Calculated properties

r2SCAN meta-GGA run on O5Rb2Se2 (space group P1) finished: V/N = 21.1 Å³/atom
r2SCAN meta-GGA run on BBaS3 (space group P1) finished: V/N = 25.8 Å³/atom
r2SCAN meta-GGA run on Ba2ZnSi2O7 (space group P-421m) finished: V/N = 15.2 Å³/atom; vs expt.: Ba2ZnSi2O7 (C2/c): volume 14.81 Å³/atom (293 K, diffraction)
r2SCAN+U run on CuO3Si (space group Pmma) finished: V/N = 11.6 Å³/atom; vs expt.: CuO3Si (R-3): volume 15.50 Å³/atom (diffraction)
r2SCAN meta-GGA run on Bi12O20Sn (space group I23) finished: V/N = 16.4 Å³/atom
r2SCAN meta-GGA run on S3SiY4 (space group I4/mmm) finished: V/N = 22.2 Å³/atom
r2SCAN meta-GGA run on Hf3Ni7 (space group P-1) finished: V/N = 13.3 Å³/atom
HSE06 hybrid DFT run on AlFe3Li4O8 (space group R-3m) finished: V/N = 8.8 Å³/atom
r2SCAN+rVV10 run on CdMgS2 (space group P-4m2) finished: V/N = 23.7 Å³/atom
r2SCAN meta-GGA run on Fe8TiZr3 (space group R3m) finished: V/N = 14.5 Å³/atom
HSE06 hybrid DFT run on CrKO7V2 (space group P2/c) finished: V/N = 12.1 Å³/atom
r2SCAN meta-GGA run on O6Sr2TeZn (space group P21/c) finished: V/N = 12.6 Å³/atom
HSE06 hybrid DFT run on Ag2CdGeSe4 (space group Pc) finished: V/N = 26.8 Å³/atom
r2SCAN meta-GGA run on AlFe2Ta (space group P4/mmm) finished: V/N = 13.2 Å³/atom
r2SCAN0 run on Bi2OSr4 (space group I4mm) finished: V/N = 31.4 Å³/atom
r2SCAN meta-GGA run on Co4Ga11Mn9 (space group C2/m) finished: V/N = 13.8 Å³/atom
r2SCAN+U run on F6MnNi (space group R-3) finished: V/N = 11.5 Å³/atom
r2SCAN meta-GGA run on antiperovskite InNNi3 finished: V/N = 11.3 Å³/atom
r2SCAN meta-GGA run on LiPr4Sn8 (space group Pmm2) finished: V/N = 27.6 Å³/atom
r2SCAN meta-GGA run on HfNb14Ta (space group Cmmm) finished: V/N = 18.2 Å³/atom
r2SCAN meta-GGA run on Al3Hf2Ta2 (space group P6/mmm) finished: V/N = 17.7 Å³/atom
r2SCAN meta-GGA run on Li2BiSe3 (space group P-1) finished: V/N = 24.9 Å³/atom
r2SCAN meta-GGA run on Se6Ti3V (space group R-3) finished: V/N = 20.6 Å³/atom
r2SCAN+rVV10 run on NbW4 (space group R-3m) finished: V/N = 16.1 Å³/atom